DFT results

Mn2S6Ti (space group P-3m1, #164), chlorine-on-sulfur substitution (site 2 of 3), 1-in-24 replacement
functional: PBEsol+DMFT
largest lasting moment of a d shell in the paramagnet: 3.092 μB
largest instantaneous moment of a d shell: 3.345 μB

Mn3Si (space group Pmmn, #59)
functional: DFT-PBEsol
remark: doubtful
volume: 10.9 Å³/atom
observed: Mn3Si (Fm-3m): volume 11.67 Å³/atom (diffraction)

Y2Fe3Si (space group P63/mmc)
functional: PBEsol+DMFT
largest lasting moment of a d shell in the paramagnet: 1.179 μB
largest instantaneous moment of a d shell: 2.075 μB

CMo2Si (space group P-6m2, #187), (11-20)-oriented surface, 4.4 Å thick film
functional: hybrid DFT (HSE06)
work function: 4.22 eV

Cd4S7TeZn4 (space group Pm, #6), aluminum-on-zinc substitution (site 1 of 4), 1-in-8 replacement
functional: DFT-PBEsol
calculated widest gap near the Fermi level: 0.306 eV
calculated gap between filled and empty levels: 0.000 eV

Pt8Sr3Zn (space group Cm, #8), neutral vacant strontium site (next to 12 Pt and 4 Sr), supercell size: 36 atoms
functional: HSE12s
density of states within about 0.4 eV of the Fermi level: 0.393 states/eV per atom

AsHgS3Tl (space group Cmce, #64), gallium-on-mercury substitution, 1-in-4 replacement
functional: DFT-PBEsol
lattice constant b: 9.025 Å
lattice constant c: 15.93 Å

CaCl2O2Pb2 (space group C2/m, #12), isolated sheet, thickness of 2 layers
functional: optB86b-vdW
ionization potential: 6.15 eV

LaY2InO (space group P4/mmm)
functional: r²SCAN+D3(BJ)-ATM
density of states within about 0.4 eV of the Fermi level: 0.648 states/eV per atom

OTi12Zr6 (space group R-3m, #166), (11-20)-oriented surface, 9.0 Å thick film
functional: HISS
work function: 3.19 eV

Ag2F5H2 (space group Immm, #71), (100)-oriented surface, 7.1 Å thick film
functional: DFT (r2SCAN)
distance between the film's outermost nuclei: 5.458 Å
shortest distance between two atoms: 0.988 Å

AgAu6In3 (space group P21/m, #11), (010)-oriented surface, 4.6 Å thick film
functional: rev-vdW-DF2
calculated band gap: 0.00 eV

D019 InTi3, (10-10)-oriented surface, 5.1 Å thick film
functional: hybrid DFT (HSE06)
calculated band gap: 0.00 eV

La4BiAs2Te (space group P2/m), neutral Bi-on-Te antisite, 32-atom cell
functional: DFT-PBEsol
density of states within about 0.4 eV of the Fermi level: 0.306 states/eV per atom

Sc3SeSi, (100) thin film, around 15 Å in thickness, indices relative to the ordered structure's axes, outermost Sc exchanged for Y
functional: DFT-PBEsol
density of states within about 0.2 eV of the Fermi level: 1.223 states/eV per atom

N2OScTa (space group Ima2, #46)
functional: DFT (r2SCAN)
hole mass (harmonic mean over directions): 0.419 m_e

AuCu2Pd2 (space group Cmcm, #63)
functional: hybrid DFT (HSE06)
volume: 14.3 Å³/atom

MgZnGa (space group C2/m)
functional: DFT-PBEsol
volume: 17.4 Å³/atom

Cu7Sc3Zn2 (space group R-3m, #166), silver-on-copper substitution (7-fold site), 14.3% Ag doping
functional: WC
density of states within about 0.4 eV of the Fermi level: 0.709 states/eV per atom

MgPd6W (space group P4/mmm, #123), neutral magnesium-on-palladium antisite (next to 2 Mg, 8 Pd and 2 W), 32-atom cell, chemical potentials of the pure elements
functional: PET-OMat-S (machine-learned potential)
formation energy: 0.06 eV

Ge4Si3Sn5 (space group Cm, #8), bismuth-on-tin substitution (next to 1 Ge and 3 Sn), 1-in-15 replacement
functional: hybrid DFT (HSE06)
remark: doubtful: it includes the strain energy of another functional's geometry
substitution energy: 0.71 eV

Cd5S6Zn (space group Pm, #6), neutral cadmium interstitial, supercell size: 24 atoms
functional: hybrid DFT (HSE06)
calculated widest gap near the Fermi level: 0.931 eV
calculated gap between filled and empty levels: 0.495 eV

AuIn2Sn2Sb (space group R-3m), (10-10) surface, 9.2 Å film
functional: hybrid DFT (HSE06)
density of states within about 0.2 eV of the Fermi level: 0.330 states/eV per atom

Pd5AgSi (space group P4/mmm), Ni substituting for Pd (12-fold site), 1 in 20
functional: hybrid DFT (HSE06)
substitution energy: 1.10 eV

I2O2Sr2Zn (space group I4/mmm, #139)
functional: DFT (LDA)
electron effective mass: 0.32 m_e

NbMnRh6 (space group P4/mmm)
functional: DFT-PBEsol
density of states within about 0.4 eV of the Fermi level: 0.933 states/eV per atom
spin polarisation near the Fermi level: 23.97 %
largest spin moment on one atom: 3.172 μB

MgZnO2 (space group P-4m2), (100) surface, 14.6 Å film
functional: HISS
electron affinity: 2.78 eV

Hf3In6Rh4Sc3 (space group Amm2, #38)
functional: PET-OMat-S (machine-learned potential)
transverse speed of sound in a polycrystal: 2.256 km/s
elastic Debye temperature: 276.4 K

Be2MgS5Zn2 (space group R3m, #160), (11-20)-oriented surface, 5.5 Å thick film
functional: hybrid DFT (HSE06)
calculated smallest direct gap: 3.639 eV

inverse perovskite GeOSr3 (space group Pnma, #62), (001)-oriented surface, 3.5 Å thick film
functional: PBEsol+D3
remark: doubtful: it includes the strain energy of another functional's geometry
surface energy: 1.02 J/m2

Si2Ti2W (space group P4/mbm, #127)
functional: DFT (r2SCAN)
density of states within about 0.4 eV of the Fermi level: 0.420 states/eV per atom

Mg5Pd6Sn (space group P2/m), (001) surface, 6.6 Å film
functional: HSE03
work function: 4.15 eV